Simulation summary

WMo₃S₄Se₄ in No. 156, As_{S} center (site 2 of 4), with 25% arsenic by HSE → calculated largest energy gap near the Fermi level 0.467 eV, calculated gap between the highest occupied and lowest unoccupied levels 0.000 eV
Au₃NbSe₃S in No. 160 by r²SCAN → calculated largest energy gap near the Fermi level 0.633 eV, calculated gap between the highest occupied and lowest unoccupied levels 0.633 eV
TiGeO₄ in No. 65 by HSE → calculated largest energy gap near the Fermi level 2.822 eV, calculated gap between the highest occupied and lowest unoccupied levels 2.822 eV
W₄SSe₇ in No. 156, neutral Seᵢ center, 36-atom simulation cell by PBE0@PBE → calculated largest energy gap near the Fermi level 1.439 eV, calculated gap between the highest occupied and lowest unoccupied levels 1.439 eV
cristobalite-type BPO4 in I-4 by PBE0 → calculated largest energy gap near the Fermi level 10.32 eV, calculated gap between the highest occupied and lowest unoccupied levels 10.32 eV
WMoS₄ in No. 187 by PBE+D3(BJ) → calculated largest energy gap near the Fermi level 0.818 eV, calculated gap between the highest occupied and lowest unoccupied levels 0.818 eV [measured: WMoS4 (alloy, P63/mmc): band gap = 1.4 eV (photoluminescence at ambient conditions)]
Hf₂ZrTiO₈ in No. 6 by B3LYP → calculated largest energy gap near the Fermi level 4.903 eV, calculated gap between the highest occupied and lowest unoccupied levels 4.903 eV
HfSnS₄ in No. 156, Cl_{S} center (site 1 of 4), 1 of 16 replaced by HSEsol → calculated largest energy gap near the Fermi level 1.538 eV, calculated gap between the highest occupied and lowest unoccupied levels 0.000 eV
MgSnSSe in No. 160, Ag_{Mg} center, 1 of 7 replaced by LDA → calculated largest energy gap near the Fermi level 0.387 eV, calculated gap between the highest occupied and lowest unoccupied levels 0.000 eV
SiO2 in P6322, neutral Si vacancy, 36-atom cell by GGA-PBE → calculated largest energy gap near the Fermi level 4.422 eV, calculated gap between the highest occupied and lowest unoccupied levels 0.164 eV [measured: undoped SiO2 (phase not stated): band gap = 9.0 eV (indirect)]
HfO2 in P42/nmc, neutral Hf interstitial, 24-atom cell by HSE06@PBE → calculated largest energy gap near the Fermi level 3.533 eV, calculated gap between the highest occupied and lowest unoccupied levels 1.258 eV [measured: undoped HfO2 (monoclinic, P21/c): band gap = 6.0 eV (approximate)]
InGaPAs in No. 21, neutral V_{In} center, biaxial ε∥ = -2.4%, (110) plane in the ordered lattice's basis, cell size 32 atoms by GGA-PBE → calculated largest energy gap near the Fermi level 0.292 eV, calculated gap between the highest occupied and lowest unoccupied levels 0.000 eV
Sc₄S₃Se₃, Pb_{Sc} center (next to 4 S and 2 Se) in a sheet, 1 of 8 replaced by HSE → calculated largest energy gap near the Fermi level 0.956 eV, calculated gap between the highest occupied and lowest unoccupied levels 0.000 eV
GaAlB₄N₆ in No. 156 by HSE → calculated largest energy gap near the Fermi level 4.423 eV, calculated gap between the highest occupied and lowest unoccupied levels 4.423 eV
YScAlN₃ in No. 156, O_{N} center (next to 3 Al and 3 Sc), 1 of 12 replaced by r²SCAN → calculated largest energy gap near the Fermi level 0.812 eV, calculated gap between the highest occupied and lowest unoccupied levels 0.000 eV
wurtzite ZnS in No. 186, As_{S} center, 1 of 18 replaced by GGA-PBE (remark: doubtful: the moment doesn't fit the electron count, so bands are partly filled on this k-mesh) → calculated largest energy gap near the Fermi level 1.623 eV, calculated gap between the highest occupied and lowest unoccupied levels 0.000 eV [measured: undoped ZnS (2H, P63mc): band gap = 3.91 eV (2 K, gap at Gamma)]
spinel MgRh₂O₄ by HSE → calculated largest energy gap near the Fermi level 3.072 eV, calculated gap between the highest occupied and lowest unoccupied levels 3.072 eV
ScInAlN₃ in No. 164, neutral V_{In} center (site 2 of 2), 48-atom simulation cell by r²SCAN → calculated largest energy gap near the Fermi level 2.144 eV, calculated gap between the highest occupied and lowest unoccupied levels 0.000 eV
Zn₂SSe in No. 156, As_{Se} center, 11.1% As doping, +3% biaxial strain in the (0001) plane by B3LYP (remark: doubtful: the step to a band edge, which was taken from another method's bands, may not hold here) → calculated largest energy gap near the Fermi level 1.667 eV, calculated gap between the highest occupied and lowest unoccupied levels 0.777 eV
Hf₂GeSiO₈ in No. 82, neutral V_{O} center (next to 1 Ge), 24-atom simulation cell by RPBE → calculated largest energy gap near the Fermi level 3.207 eV, calculated gap between the highest occupied and lowest unoccupied levels 3.207 eV
Te₂Se in No. 1 by TPSS → calculated largest energy gap near the Fermi level 0.576 eV, calculated gap between the highest occupied and lowest unoccupied levels 0.576 eV
WMoO₆ in No. 85, neutral Mo_{W} center, 32-atom simulation cell by AM05 → calculated largest energy gap near the Fermi level 0.635 eV, calculated gap between the highest occupied and lowest unoccupied levels 0.635 eV
Li₃Al₂GaO₆ in No. 12 by GGA-PBEsol → calculated largest energy gap near the Fermi level 5.178 eV, calculated gap between the highest occupied and lowest unoccupied levels 5.178 eV
Zn₂Mn₃O₈ in No. 186, Al_{Zn} center (4-fold site), 1 of 4 replaced by GGA-PBE → calculated largest energy gap near the Fermi level 0.626 eV, calculated gap between the highest occupied and lowest unoccupied levels 0.000 eV